Q: What does LDA give for ZnHg2SeTe2 (space group P3m1, no. 156)?
A: The formation energy per atom is -0.20 eV atom⁻¹.

Task: estimate the MACE-MPA-0 (machine-learned potential) result for CsNa2Sb (space group R3m).
Answer: formation energy per atom -0.41 eV atom⁻¹

Task: estimate the PBEsol result for Ba2Au3Ga (space group Pmm2).
Answer: elastic-constant Debye temperature TD 152.8 K

Task: estimate the SevenNet-l3i5 (machine-learned potential) result for CaScPt2 (space group Amm2, no. 38).
Answer: highest zone-center phonon frequency of the computed cell 220.2 1/cm

Q: What does PBEsol give for ZrRuCu2 (space group P4/mmm, no. 123)?
A: The elastic-constant Debye temperature TD is 394.6 K.

Q: What does BEEF-vdW give for Ta2Se (space group P4/nmm, no. 129)?
A: The average volume per atom is 19.8 Å^3/atom.
Measurements on it find a volume of 18.67 Å³/atom (diffraction).

Task: estimate the HSE06 result for SrCa5O6 (space group C2/m, no. 12).
Answer: calculated smallest valence-to-conduction band gap at the same k-point 5.481 eV

Q: What does PBEsol give for Na2CaHfTe4 (space group P2/m, no. 10) (at 6 GPa) (remark: without LO-TO splitting)?
A: The highest phonon wavenumber at q = 0 (without LO–TO splitting) is 245 1/cm.

Task: estimate the r2SCAN result for MgPt2Al (space group P4/mmm, no. 123) (remark: doubtful).
Answer: average band velocity magnitude at EF 9.920 10⁵ m/s

Task: estimate the DD-r2SCANH result for pyrochlore Sc2Si2O7 (space group Fd-3m) (at 8 GPa).
Answer: calculated electronic band gap 6.86 eV

Task: estimate the PBEsol result for zinc aluminum sulfide (space group P-42m, no. 111).
Answer: average volume per atom 20.1 Å^3/atom
In the lab, ZnAl2S4 (Fd-3m) shows a volume of 17.88 Å³/atom (diffraction).

Q: What does HSE06 give for TaAl3 (space group Pm-3m)?
A: The DOS near EF (about ±0.2 eV) is 0.429 states/eV per atom and the average band velocity magnitude at EF is 7.153 10⁵ m/s.

Task: estimate the HISS result for Pd3Cu (space group P4/mmm, no. 123).
Answer: calculated electronic band gap 0.00 eV

Q: What does PBEsol give for wolframite-type gallium orthotantalate?
A: The formation energy per atom is -2.50 eV atom⁻¹.

Task: estimate the r2SCAN+D3(BJ) result for AgNCO (space group Cmcm, no. 63) (+2% biaxial strain parallel to (100), zero out-of-plane strain).
Answer: avg. NN distance rNN 1.433 Å, shortest O nearest-neighbour distance 1.226 Å and maximum first-shell bond length around oxygen 1.226 Å

Task: estimate the SCAN result for In2ZrCl6 (space group P-3m1, no. 164).
Answer: average volume per atom 28.3 Å^3/atom